We ran r²SCAN on VZn3 (Pm-3m) and found that its average DOS within approximately ±0.2 eV of the Fermi level is 0.456 states/eV per atom and its average electron speed at the Fermi level is 3.897 10⁵ m/s.

When BaN₃Sn (Pm3̄m, cubic) is calculated with PET-MAD-S 1.6 (machine-learned potential), the volume is 15 Å³ per atom.

We ran r²SCAN+rVV10 on BiInO2Te (I4mm) and found that its calculated E_g is 0.0 eV.

We ran PBE on double perovskite Ba₂NbO₆Y (ε_biax = -0.75% in the (110) plane) (remark: without LO-TO splitting) and found that its ω_max(Γ) is 786 cm^-1. As measured, unstrained Ba2NbO6Y (Fm-3m) has a highest zone-centre phonon of 806 cm⁻¹ (powder, Raman).

When a 2D sheet of Bi₂Sb₄Se₃Te₆ (in-plane strain: +1%, biaxial) is calculated with r²SCAN, the VBM depth below vacuum is 5.4 eV.

When Th2CeO6 (Immm) (+1.6% uniaxial strain along [001]) is calculated with r²SCAN (remark: doubtful), the harmonic average of the effective mass of holes over crystal directions is 1.313 m_e.

When Ge₃Pt₇Si₅Ti (Pm, monoclinic) (uniaxial strain ε = +1.5% along [100]) is calculated with PET-OMat-S (machine-learned potential), the volume is 16 Å³ per atom.

We ran PBEsol on ordered Ta₀.₅Nb₁.₅CN (I4/mmm, tetragonal) (ε_biax = -0.5% in the (001) plane) and found that its volume is 11 Å³ per atom.

We ran rev-vdW-DF2 on ordered In₀.₂₅Ga₀.₇₅Te (P3m1, trigonal) ((0001) plane strained biaxially by +2%, remaining dimensions unchanged) and found that its average DOS within approximately ±0.2 eV of the Fermi level is 0.024 states/eV per atom.

We ran PBE on GaMnNi₂Sn (Pnma, orthorhombic) and found that its ΔH_f is -0.2 eV per atom.

When AlN₃ScY (Amm2, orthorhombic) (under an applied pressure of 4 GPa) is calculated with r²SCAN, the volume is 12 Å³ per atom.

We ran SevenNet-l3i5 (machine-learned potential) on Al₂O₆SrTi (P4/mmm, tetragonal) and found that its elastic constant C11 is 314.1 GPa, its elastic constant C12 is 182.1 GPa, its elastic constant C13 is 120.3 GPa, its elastic constant C33 is 366.4 GPa and its elastic constant C44 is -268.3 GPa.

We ran revTPSS on CuAu-I ordered InGaAs2 (P-4m2) (at 6 GPa) and found that its volume is 24 Å³ per atom.

When CaGa₅ (F4̄3m, cubic) is calculated with PBE, the crystal density is 5.187 g/cm³, the mean nearest-neighbour distance is 2.953 Å, the unit-cell edge length a is 7.925 Å and the mean distance between the Ga site and its first-shell neighbors is 3.010 Å.

When wurtzite AlN (P63mc) (+1% uniaxial strain along [0001]) is calculated with HSE06@PBE, the calculated minimum direct band gap is 5.536 eV. In the lab, unstrained AlN (wurtzite, P63mc) shows a band gap of 6.0 eV (300 K).

We ran PBEsol+D3(BJ) on 10H-ZnS (P63mc) (at 4.5 GPa) and found that its electron effective mass is 0.18 m_e. When ZnS (phase not stated) at ambient pressure is measured, the electron mass is 0.28 m_e (300 K).

We ran MACE-MPA-0 (machine-learned potential) on NbO₆Sn₂Zr (R3m, rhombohedral) and found that its K_0 is 94 GPa.

We ran LDA on GeNbSiTi (Pm, monoclinic) and found that its average DOS within approximately ±0.2 eV of the Fermi level is 0.558 states/eV per atom.

We ran PET-OMat-S (machine-learned potential) on HfIrSi (P6̄2m, hexagonal) and found that its elastic constant C44 is 103.8 GPa, its ν_VRH is 0.289, its polycrystalline longitudinal sound velocity is 4.986 km s⁻¹, its polycrystalline transverse sound velocity is 2.716 km s⁻¹ and its Θ_D (elastic) is 359.1 K. When HfIrSi (Pnma) is measured, the Debye temperature is 325 K (polycrystal, calorimetric, T³ term of the normal-state heat capacity below 5 K).

We ran r²SCAN on C₂CaIn₂ (P2/m, monoclinic) and found that its average DOS within approximately ±0.2 eV of the Fermi level is 0.262 states/eV per atom.

When ordered Hg₀.₂₅Zn₀.₇₅S (Pm, monoclinic) is calculated with PET-OMAD-S (machine-learned potential), the lowest optical-branch frequency at the BZ center (negative for an imaginary mode) is 31.76 cm^-1.

We ran PBE on GeO₄Zr (P4̄m2, tetragonal) and found that its ΔH_f is -2.3 eV per atom.

We ran PBE on O₂Ti (P4₂/mnm, tetragonal) (lattice parameters set to HfO₂ values) and found that its mean nearest-neighbour distance is 2.068 Å and its mean distance between the titanium site and the 6 closest atoms is 2.100 Å.

When Y11Co4In9 (Cmmm) is calculated with PBE, the volume is 24 Å³ per atom.

When ordered Ga₀.₇₅Al₀.₂₅As (P3m1, trigonal) (uniaxial strain ε = +1.2% along [0001]) is calculated with PBEsol (remark: without LO-TO splitting), the ω_max(Γ) is 358 cm^-1.

When ordered Ga₀.₅Al₀.₅As₀.₅Sb₀.₅ (P3m1, trigonal) (ε_biax = +2% in the (0001) plane) is calculated with PBEsol, the calculated minimum direct band gap is 0.147 eV.

When S₂SbSe₂Ta (P6̄m2, hexagonal) (uniaxial strain ε = +0.5% along [112̄0]) is calculated with PBE+D3(BJ), the volume is 22 Å³ per atom.

When rock salt InN (Fm3̄m, cubic) is calculated with PBEsol, the volume is 13 Å³ per atom. Experiment gives InN (P63mc) a volume of 15.39 Å³/atom (diffraction).

We ran PBE on HfMo₂N₄W (C2/m, monoclinic) (ε_biax = +1% in the (001) plane) and found that its average DOS within approximately ±0.2 eV of the Fermi level is 0.372 states/eV per atom, its E(ε) − E(0) is 4.431 meV per atom and its average in-plane stress (tensile positive) is 6.856 GPa.

When Al₃O₆Y (R3, rhombohedral) (uniaxial strain ε = -1.2% along [0001]) is calculated with MACE-MPA-0 (machine-learned potential) (remark: without LO-TO splitting), the ω_max(Γ) is 742 cm^-1.

When GaAlNAs (Pmm2) is calculated with PBE, the crystal density is 4.647 g/cm³, the mean nearest-neighbour distance is 2.115 Å, the unit-cell edge length a is 3.526 Å, the lattice parameter b is 3.677 Å, the unit-cell edge length c is 5.115 Å and the mean distance between the arsenic site and the 4 closest atoms is 2.401 Å.

When Li₂N₈Pd₂PtS (C2/m, monoclinic) (shear strain of +2.25% between the [010] and [001] directions) is calculated with r²SCAN, the calculated E_g is 0.0 eV.